Calculated properties

MACE-MPA-0 (machine-learned potential) predicts that tetragonal Pb3ZrTi2O9 (lead zirconium titanium oxide) (P4mm, tetragonal) (+0.8% uniaxial deformation along [001]) has a volume of 14.8 Å³ per atom.
revPBE+D3(BJ) gives trigonal GaAl2As3 (gallium aluminum arsenide) (P3m1, trigonal) a volume of 22.5 Å³ per atom.
vdW-DF predicts that trigonal Au5CoSn6 intermetallic (P-3m1, trigonal) has a volume of 24.5 Å³ per atom.
PET-MAD-S 1.6 (machine-learned potential) predicts that orthorhombic GeNb2O8Ta (Pmm2, orthorhombic) (under 4 GPa) has a volume of 10.5 Å³ per atom.
PBE+D3(BJ) predicts that hexagonal SSeTa (P6_3mc, hexagonal) has a volume of 20.2 Å³ per atom.
PBE+D3(BJ) predicts that monoclinic HfO8Si2Ta (C2/m, monoclinic) (biaxial ε∥ = -2.25%, (100) plane) has a volume of 12.1 Å³ per atom.
PBE predicts that rhombohedral BInP2 (R3m, rhombohedral) (biaxial ε∥ = -1.2%, (0001) plane) has a volume of 18.2 Å³ per atom.
rigid-ion Morse (force field) predicts that monoclinic CaCoO6Si2 (C2/c, monoclinic) (+2% uniaxial deformation along [010]) has a volume of 11.4 Å³ per atom. In the lab, unstrained CaCoO6Si2 (C2/c) shows a volume of 11.09 Å³/atom (diffraction).
PET-OMat-S (machine-learned potential) gives Sc3AlN4 (Imm2) a volume of 12.8 Å³ per atom.
SevenNet-0 (machine-learned potential) predicts that rhombohedral PbMgS2 (lead magnesium sulfide) (R3m, rhombohedral) (under 4 GPa) has a volume of 25.9 Å³ per atom.
r2SCAN+rVV10 predicts that orthorhombic ordered AlP0.5As0.5 (Pmn2_1, orthorhombic) has a volume of 21.5 Å³ per atom.
r2SCAN predicts that orthorhombic O8Si3Ti (Fmm2, orthorhombic) has a volume of 19.2 Å³ per atom.
PET-OMAD-S (machine-learned potential) gives w-aluminum nitride a volume of 10.5 Å³ per atom. When it is measured, the volume is 10.43 Å³/atom (diffraction).
LDA gives hexagonal BCCu (P-6m2, hexagonal) a volume of 8.0 Å³ per atom.
vdW-DF-C09 predicts that α-MgH2 (P42/mnm) (at 8 GPa) has a volume of 9.0 Å³ per atom. Experimentally, MgH2 (P42/mnm) at ambient pressure has a volume of 10.27 Å³/atom (diffraction).
PBEsol gives bct tin (I4/mmm, tetragonal) (-2.4% uniaxial deformation along [100]) a volume of 26.1 Å³ per atom. When unstrained Sn (I4/mmm) is measured, the volume is 29.51 Å³/atom (diffraction).
MACE-MPA-0 (machine-learned potential) gives rhombohedral AsCdHgI (R3m, rhombohedral) (biaxial ε∥ = +0.75%, (11-20) plane) a volume of 35.3 Å³ per atom.
PBEsol predicts that cubic Co (cobalt) (Fm-3m, cubic) (FM spin arrangement) has a volume of 10.4 Å³ per atom. As measured, Co (Fm-3m) has a volume of 11.13 Å³/atom (diffraction).
SevenNet-l3i5 (machine-learned potential) gives Sr2TiPbO6 (P4/mmm) (at 6 GPa) a volume of 13.4 Å³ per atom.
PBE predicts that cubic Gd3TiC (gadolinium titanium carbide) (Pm-3m, cubic) has a volume of 25.1 Å³ per atom.
SevenNet-l3i5+D3(BJ) (machine-learned potential) gives Hf2N2O (P2/c) a volume of 12.4 Å³ per atom.
PBE+D3(BJ) gives Al4P2BiSb (Pmm2) (+2.4% uniaxial strain along [010]) a volume of 25.5 Å³ per atom.
SevenNet-0 (machine-learned potential) predicts that orthorhombic PdNi6AuIn4 intermetallic (Pmm2, orthorhombic) (biaxial ε∥ = +0.8%, (001) plane) has a volume of 16.8 Å³ per atom.
PBE gives TiCr2Ge6 (C222) (-3% biaxial strain in the (001) plane) a volume of 14.2 Å³ per atom.